First-principles data

1. Ge8S3Se4Te (space group No. 160): HSE06 calculated VBM–CBM gap 0.40 eV
2. BaIn2O4 (space group Fd-3m), at 4.5 GPa: r²SCAN unit-cell edge length a 9.544 angstrom, ρ_calc 6.584 g cm⁻³, average nearest-neighbour interatomic distance 2.232 angstrom, smallest first-neighbour distance of oxygen 2.201 angstrom, first-shell O bond distance (max.) 2.421 angstrom, change in cell volume -3.374 %
3. CrB-type TaB: HSEsol calculated VBM–CBM gap 0.00 eV [measured: band gap 0 eV (a metal, no gap)]
4. AuScO2 (space group No. 166): r²SCAN unit-cell edge length a 3.246 angstrom, c lattice constant 18.29 angstrom, ρ_calc 8.180 g cm⁻³, average nearest-neighbour interatomic distance 2.066 angstrom, smallest first-neighbour distance of gold 2.046 angstrom, first-shell Au bond distance (max.) 2.046 angstrom
5. Sc3AsS2Se4 (space group No. 8), +2.25% [010] uniaxial strain: MACE-MPA-0+D3(BJ) (machine-learned potential) (remark: without LO-TO splitting) highest-frequency Γ mode without LO–TO splitting 298 cm-1
6. Al2Ir3Ta (space group No. 123): r²SCAN N(E) within ~0.2 eV of EF 0.249 states/eV per atom, Drude plasma energy ħω_p averaged over directions 6.163 eV, free-carrier plasma energy in the ab plane 6.168 eV, Drude plasma energy ħω_p along the c axis 6.153 eV, (ρλ)_avg over directions 12.00 10⁻¹⁶ Ω m², ρλ figure of merit for basal-plane transport 11.30 10⁻¹⁶ Ω m²
7. InAgSb (space group No. 46): PET-OMAD-S (machine-learned potential) minimum optical phonon frequency ω_min at the Γ point (imaginary modes negative) 31.99 cm-1
8. L12 SnPt3 (space group No. 221), under biaxial strain of +2% in the (001) plane, other dimensions fixed: HSE06 (remark: without LO-TO splitting) highest-frequency Γ mode without LO–TO splitting 159 cm-1
9. Bi4As2S3 (space group No. 164): r2SCAN+D3(BJ) formation energy -0.25 eV per atom
10. Pb2AgBr5 (space group No. 15), at 1 GPa: optB86b-vdW calculated Eg (direct) 1.867 eV
11. Al2GaInSrBa (space group No. 44): r²SCAN ρ_calc 4.524 g cm⁻³, average nearest-neighbour interatomic distance 2.973 angstrom, unit-cell edge length a 6.483 angstrom, unit-cell edge length b 6.520 angstrom, c lattice constant 16.10 angstrom, average nearest-neighbor distance around Ga (CN = 4) 2.733 angstrom
12. Mg2ZnCdSe4 (space group Cm), +3% biaxial strain in the (010) plane: r²SCAN minimum optical phonon frequency ω_min at the Γ point (imaginary modes negative) 47.38 cm-1, direction-averaged optical dielectric constant 5.242, static refractive index n(0) averaged over directions 2.289
13. IrKRb2O6 (space group No. 225): PBEsol effective mass of electrons 1.09 m₀
14. La2BaSe4 (space group No. 227): PET-MAD-S 1.6 (machine-learned potential) shear modulus (VRH average) 8.60 GPa, aggregate Young's modulus Y (VRH) 24.08 GPa, elastic modulus C11 44.17 GPa, elastic modulus C12 37.76 GPa, elastic modulus C44 16.25 GPa, Poisson's ratio (Voigt–Reuss–Hill average) 0.399
15. ordered LaAs0.5Sb0.5 (space group No. 123): PBEsol formation energy -1.35 eV per atom
16. MgSiO3 (space group R3c): PBEsol minimum optical phonon frequency ω_min at the Γ point (imaginary modes negative) 271.6 cm-1, direction-averaged optical dielectric constant 3.352, isotropic average of the lattice thermal conductivity tensor at room temperature 20.09 W/mK, phonon thermal conductivity κph in the plane normal to c at room temperature 20.40 W/mK, lattice thermal conductivity κL along c at room temperature 19.49 W/mK, orientation-averaged phonon thermal conductivity at room temperature for isotopically pure material 20.41 W/mK [measured: MgSiO3 (Pbca): electronic permittivity 2.66 (along c, 60 K, polarised infrared reflectance); MgSiO3 (enstatite, Pbca): thermal conductivity 4.34 W/(m K) (293 K), thermal conductivity 4.5 W/(m K) (298 K, average of literature measurements, mostly 20-35 C), thermal conductivity 4.47 W/(m K) (293 K)]